Simulation summary

TiCrSe2 (P-3m1), (11-20) surface, 5.4 Å film | DFT (PBE) | workfunction 4.05 eV
anti-CdCl2-type Cs2O (R-3m) | r2SCAN meta-GGA | mean atomic volume 34.3 Å³ per atom; vs observed: volume 33.10 Å³/atom (diffraction)
PdNi5 (C2/m), (100) surface, 15.1 Å film | DFT (PBE) | electronic DOS in a window of about ±0.2 eV centered on the Fermi energy 1.702 states/eV per atom | spin polarization near the Fermi level -79.65 % | maximum local spin moment 0.807 Bohr magnetons
S1 Se1 Zr1 (R3m), two-dimensional crystal, 3 layers | r2SCAN meta-GGA (remark: doubtful) | VBM depth below vacuum 6.60 eV
Cl2 Hf1 P2 Zr1 (Pm) | DFT (PBE) (remark: doubtful: it includes the strain energy of another functional's geometry) | ΔE_f -1.17 eV per atom
Re1 S6 Se2 W3 (Cm), point defect P_Se (next to 2 Re and 1 W), 16.7% P | PBE+D3(BJ) (remark: doubtful) | electronic DOS in a window of about ±0.4 eV centered on the Fermi energy 0.206 states/eV per atom
Ti2RuAl (P4/mmm), (110) surface, 4.4 Å film | DFT (PBEsol) | average nearest-neighbor distance ⟨d_NN⟩ 2.545 angstrom | z_max − z_min of the slab's atomic positions 2.711 angstrom | shortest interatomic distance d_min 2.472 angstrom
Hf1 Ta1 V4 (R-3m) | PET-MAD-S 1.6 (machine-learned potential) | mean atomic volume 15.6 Å³ per atom
Mn1 O1 (R-3m), point defect F_O, 1 in 14 | PBE+U (remark: doubtful) | net spin magnetic moment per cell 0.000 Bohr magnetons | maximum local spin moment 4.522 Bohr magnetons
(010) Hf1 O4 Zr1 surface (Pc), 15.1 Å film | DFT (PBEsol) | CBM depth below vacuum 3.61 eV
Ag1 Fe4 In1 O8 (I-4m2), point defect O_i^{×}, 28-atom cell | DFT (PBEsol) | maximum displacement of a host atom from its unrelaxed position 1.323 angstrom
(100) tetragonal ZrO2 surface, 3.6 Å film | DFT (PBEsol) | calculated lowest direct bandgap 3.715 eV; vs observed: ZrO2 (tetragonal, P42/nmc): smallest direct gap 5.87 eV (film, nanostructure, 5 nm layers in Al2O3 nanolaminate, Al2O3 absorption subtracted, optical transmission and reflection)
Fe1 Mn1 Ni5 Pt1 (Immm), point defect Co_Pt, 1 in 4 | DFT (PBEsol) | substitution energy E_sub 0.46 eV
Nb1 Se8 Ta1 (P422) | PW91 | calculated band gap 0.00 eV
Cd4 S3 Te3 Zn2 (C2) | DFT (PBEsol) | Te–neighbour distance averaged over the 4 closest atoms 2.713 angstrom | S–neighbour distance averaged over the 4 closest atoms 2.502 angstrom
Ga1 Se3 Y1 (P3m1) | PBE+D3(BJ) | lattice parameter a 4.003 angstrom | cell length c 9.410 angstrom
Mg3 Pb3 S5 Se1 (P3m1), point defect Bi_Pb (site 3 of 3), 1 in 12 | DFT (PBEsol) (remark: doubtful) | substitution energy E_sub 0.94 eV
(110) ZB GaAs surface, 18.1 Å film | HSE06@PBE | calculated band gap 1.44 eV; vs observed: bulk GaAs (cubic, F-43m): band gap 1.4 eV (298 K)
Ge4 Se1 Sn1 Te4 (R3m) | DFT-LDA | calculated lowest direct bandgap 0.689 eV
Pb6 S5 Se1 (C2/m) | DFT (PBEsol) (remark: without LO-TO splitting) | highest phonon wavenumber at q = 0 (without LO–TO splitting) 220 cm^-1
benitoite (BaTiSi3O9), point defect Ti_i^{×}, 28-atom cell | r2SCANh | calculated largest eigenvalue gap in the neighborhood of the Fermi level 2.923 eV | calculated energy of the lowest unoccupied state relative to the highest occupied state 0.633 eV | net spin magnetic moment per cell 4 Bohr magnetons | maximum local spin moment 2.259 Bohr magnetons
Al1 Co2 Fe1 (P4/mmm) | DFT (PBEsol) | electronic DOS in a window of about ±0.4 eV centered on the Fermi energy 0.456 states/eV per atom | spin polarization near the Fermi level -10.01 % | maximum local spin moment 2.833 Bohr magnetons; vs observed: CoFe0.5Al0.5 (Pm-3m): ordered moment 2.68 μB (film, 10 nm, for Fe, 300 K, XMCD sum rules)
Co1 Ni1 Ru1 Si6 (Imm2) | PET-OMat-S (machine-learned potential) | ΔE_f -0.38 eV per atom
(001) Ge1 Sc1 surface (Cmcm), 16.8 Å film | DFT (PBE) | electronic DOS in a window of about ±0.2 eV centered on the Fermi energy 0.532 states/eV per atom
Nb6AlSiC4 (P-6m2), neutral Nb vacancy (site 1 of 3), 48-atom cell, from the pure elements | r2SCAN meta-GGA | defect formation energy 3.70 eV
Ca2 Ge1 Si1 Sr2 (Pmn21) | GLLB-SC | calculated band gap 1.22 eV
Al1 N6 Sc3 Y2 (C2/m), point defect V_N^{×} (site 1 of 2), 36-atom cell, from the pure elements | DFT (PBE) | defect formation energy 2.91 eV
Co3 Ni1 Si4 (P21) | DFT (PBEsol) | calculated band gap 0.00 eV
(11-20) C2 Nb1 Ta1 surface (P-6m2), 7.4 Å film | DFT (PBE) | electronic DOS in a window of about ±0.2 eV centered on the Fermi energy 0.525 states/eV per atom
Al4 S1 Se3 (P3m1), point defect Al_i^{×}, 32-atom cell | PBE+D3(BJ) | maximum displacement of a host atom from its unrelaxed position 1.525 angstrom
As2 Ga6 P1 Sb3 (Pm), point defect V_Ga^{×} (site 4 of 6), 24-atom cell | DFT (PBE) (remark: doubtful) | net spin magnetic moment per cell 0.163 Bohr magnetons | maximum local spin moment 0.020 Bohr magnetons
Cl1 P1 Pb1 Ta1 (P3m1), two-dimensional crystal, 1 layer | PBE+D3(BJ) (remark: doubtful) | electronic DOS in a window of about ±0.2 eV centered on the Fermi energy 0.350 states/eV per atom